HSE gives Cd₄SSe₃ (space group No. 47) an average volume per atom of 22.3 Å³/atom.
Experiment gives unstrained ZrN (Fm-3m) a volume of 11.99 Å³/atom (diffraction). DFT-LDA predicts that rock salt zirconium mononitride (space group No. 225) (ε_[001] = -1.2%, uniaxial) has an average volume per atom of 11.5 Å³/atom.
LAK gives W₇Ir (space group No. 200) an average volume per atom of 16.3 Å³/atom.
PET-OMAD-S (machine-learned potential) gives BaCa₄O₅ (space group No. 12) an average volume per atom of 15.0 Å³/atom.
SevenNet-0 (machine-learned potential) predicts that TaNbW₂ (space group No. 10) has an average volume per atom of 17.1 Å³/atom.
When unstrained KNaMg2Si4O10F2 (C2/m) is measured, the volume is 12.02 Å³/atom (diffraction). r²SCAN gives KNaMg₂Si₄O₁₀F₂ (space group No. 12) (ε_[100] = -1.5%, uniaxial) an average volume per atom of 12.0 Å³/atom.
PET-OMat-S (machine-learned potential) predicts that TiW₃CN₃ (space group No. 25) has an average volume per atom of 10.2 Å³/atom.
GFN1-xTB (tight binding) predicts that Al₆P₅As (space group No. 21) (ε_[010] = +2.4%, uniaxial) has an average volume per atom of 21.6 Å³/atom.